Within r²SCAN, enargite-type copper(I) tetrathiophosphate is found to have a mean atomic volume of 17 Å³ per atom. When Cu3PS4 (Pmn21) is measured, the volume is 17.52 Å³/atom (diffraction).

Mg4TiN4 in P-1 was studied in r²SCAN, where its net magnetic moment μ equals 0.0 μ_B/atom.

Sr4CoN3 in P42/mmc was studied in r²SCAN, where its mean atomic volume equals 22 Å³ per atom.

the MgTi2CN2 (01-12) surface in P-3m1 was studied in GGA-PBEsol, where its surface energy equals 1.4 J/m^2.

Within r²SCAN, IrOsO4 in I41md is found to have a formation energy from the elements of -1.0 eV per atom.

Bi2NiSiS6 in P-1 was studied in r2SCAN+rVV10, where its formation energy from the elements equals -0.5 eV per atom.

Within r2SCAN+rVV10, Th4AgAs3 in Pm-3m is found to have a mean atomic volume of 27 Å³ per atom.

ordered AlTe0.5S2.5 in P1 was studied in r2SCAN+rVV10, where its mass per unit volume equals 3.00 g/cc, its energy relative to competing phases equals 63 meV atom⁻¹ and its E_coh per atom equals 3.90 eV per atom.